Zr$_{2}$Ru (Cmcm) by r2SCAN → plasma frequency 4.11 eV, Fermi-surface rms average of v$_{F}$ 4.13 ×10⁵ m/s, figure of merit ρ$_{0λ}$ 13.6 ×10⁻¹⁶ Ω m², lowest plasma frequency ω$_{p}$ 3.49 eV, largest principal value of ω$_{p}$ 4.45 eV, resistivity–mean free path product along the best axis 11.3 ×10⁻¹⁶ Ω m²
WSb$_{2}$S (C2/m) by r2SCAN → worst-axis resistivity scaling figure of merit ρ$_{0}$ × λ 506 ×10⁻¹⁶ Ω m²
monoclinic TaNi$_{3}$ by r2SCAN → DOS(E$_{F}$) 0.43 per eV per atom
SrAl$_{2}$O$_{4}$ (C2) by r2SCAN → DOS effective mass m$_{d}$* of the conduction band 0.44 m0, effective density of states for electrons at T = 300 K 7.3e+18 cm⁻³, spacing of the two lowest CBs 2.05 eV, hole effective mass m$_{p}$* 11 m0, density of states effective mass of holes 17 m0, effective density of states in the valence band at 300 K 1.7e+21 cm⁻³
C$_{12}$H$_{10}$BiBr$_{3}$N$_{2}$ (P$\bar{1}$) by r2SCAN+rVV10 → average Bader volume per N atom 14.5 Å³, average Bader volume per H atom 6.2 Å³, average Bader volume per C atom 10.8 Å³, average Bader volume per Bi atom 21.7 Å³, average Bader volume per Br atom 39.0 Å³
Cs$_{3}$TiS$_{3}$ (P2$_{1}$/c) by r2SCAN+rVV10 → calculated smallest direct gap 0.83 eV
CsNa$_{2}$CuO$_{2}$ (Pnnm) by r2SCAN shifted to the HSE06 gap → refractive index along the a axis at 589 nm 1.89, refractive index n$_{b}$ at 589 nm 1.88, n$_{c}$(589 nm) 1.86
BaTaAsO6 (P312) by r2SCAN shifted to the HSE06 gap → ordinary index n$_{o}$ at 589 nm (E ⊥ c) 1.94, n$_{c}$(589 nm) 1.85
C12H36Cl3CrO6S6 (R-3) by r2SCAN+rVV10 → DOS effective mass m$_{d}$* of the conduction band 17 m0, effective density of states for electrons at T = 300 K 1.7e+21 cm⁻³, energy offset of the next same-spin conduction band 0.00 eV, exchange splitting between the conduction band minima of the two spin channels 0.26 eV, hole effective mass m$_{p}$* 34 m0, density of states effective mass of holes 9.6 m0
tetragonal Y$_{2}$Ge$_{2}$O$_{7}$ by GW (G0W0@r2SCAN) → calculated E$_{g}$ 6.71 eV
Ti$_{4}$SnC$_{2}$ (R$\bar{3}$m) by r2SCAN → E$_{F}$-referenced center of mass of the occupied C 2p partial DOS -3.61 eV
Sn$_{2}$O$_{3}$ (C2/m) by r2SCAN+rVV10 → hole eff. mass (b direction) 0.55 m0, hole mass 3° off the c-axis 1.0 m0, hole effective mass at 3° from the normal to the bc plane 9.1 m0
Na5Co2S4Br (I4mm) by r2SCAN → Néel temperature 142 K, mean-field transition temperature T$_{MF}$ 490 K, Θ$_{CW}$ -489 K, width of the magnon spectrum 91 meV, maximum magnon velocity 43 km/s, slowest spin-wave velocity v$_{sw}$ 14 km/s
Y3Mg3Zn8 (Immm) by r2SCAN → cell volume per atom 19.1 A^3/atom
K$_{3}$PmSm$_{2}$O$_{6}$ (C2/m) by HSE06 (remark: 4f levels left out) → calculated E$_{g}$ 5.26 eV
Ba4Pt (Pm-3m) by r2SCAN → real permittivity ε′ at 633 nm -6.4, absorptive part ε$_{2}$ of the complex permittivity for 633 nm light 12
Sb$_{2}$OSe$_{2}$ (Cmc2$_{1}$) by r2SCAN shifted to the HSE06 gap → refractive index n (λ → ∞) 3.84, clamped-ion dielectric permittivity ε(∞) 14.7, n(589 nm) 4.69, double refraction at long wavelengths 0.486, optical anisotropy Δn (589 nm) 0.540, optical absorption edge at 1 μm⁻¹ (direct transitions only) 1.13 eV
Na$_{3}$Ce$_{2}$TiSe$_{6}$ (C2/m) by r2SCAN+rVV10 → electron effective mass m* 1.70 m0
LiBiCu$_{2}$F$_{8}$ (I422) by r2SCAN → m$_{h}$ (∥ ab) 22 m0
La3Al2Sn4 (C2/m) by r2SCAN → elastic tensor component C$_{11}$ 87.4 GPa, elastic tensor component C$_{12}$ 58.2 GPa, elastic tensor component C$_{13}$ 22.4 GPa, elastic tensor component C$_{22}$ 93.0 GPa, elastic tensor component C$_{23}$ 49.4 GPa, elastic tensor component C$_{33}$ 96.5 GPa
Cu3Au2 (C2/m) by r2SCAN → total DOS at the Fermi energy calculated with SOC 0.28 per eV per atom
CaMg$_{8}$Ag$_{4}$ (I4/mmm) by r2SCAN → calculated E$_{g}$ 0.00 eV
C$_{14}$H$_{18}$Fe (P$\bar{1}$) by r2SCAN+rVV10 → cell volume per atom 8.1 A^3/atom
Pt$_{2}$AuB$_{2}$ (I4/mmm) by r2SCAN → optical absorption per unit volume of a small spherical particle in water between 400 and 700 nm 10 μm²/μm³, optical absorption per unit volume of a small spherical particle in water between 700 and 1350 nm 8.2 μm²/μm³
Ru$_{2}$ZnAl$_{3}$ (P4/mmm) by r2SCAN → average Bader volume per Ru atom 23.3 Å³, average Bader volume per Zn atom 15.8 Å³, average Bader volume per Al atom 6.5 Å³
FeRu (P4/mmm) by r2SCAN → average Bader volume per Fe atom 10.1 Å³, average Bader volume per Ru atom 16.0 Å³
Ti$_{10}$CrBi$_{4}$Sb (I422) by r2SCAN → total DOS at the Fermi energy calculated with SOC 0.79 per eV per atom
YSn2 (Cmcm) by r2SCAN → E$_{form}$ -0.64 eV/atom [experiment: formation enthalpy -194.5 kJ/mol (direct isoperibol calorimetry)]
Zr3TiSe8 (R-3m) by r2SCAN+rVV10 → electric field gradient V$_{zz}$ at Zr -2.45 ×10²¹ V/m², asymmetry parameter of the electric field gradient at Zr 0.06, modulus of the zirconium nuclear quadrupole coupling e²Qq/h 10.4 MHz, highest ν$_{NQR}$(Zr) 3.13 MHz, electric field gradient V$_{zz}$ at Ti -1.53 ×10²¹ V/m², asymmetry parameter of the electric field gradient at Ti 0.00
wurtzstannite Cu$_{2}$ZnSnS$_{4}$ by r2SCAN → m*$_{h}$,a 0.41 m0, c-axis hole effective mass 1.8 m0, hole eff. mass (b direction) 2.4 m0
C$_{32}$H$_{32}$ClN$_{4}$O$_{4}$Ru$_{2}$ (I$\bar{4}$) by r2SCAN+rVV10 → average Bader volume per N atom 14.6 Å³, average Bader volume per H atom 6.2 Å³, average Bader volume per Ru atom 12.6 Å³, average Bader volume per C atom 10.3 Å³, average Bader volume per O atom 14.8 Å³, average Bader volume per Cl atom 28.1 Å³
IrPd$_{2}$Zn$_{4}$ (I4/mmm) by r2SCAN → L* 78, a* (CIELAB colour) -3, b* 4, chroma (C*$_{ab}$) 4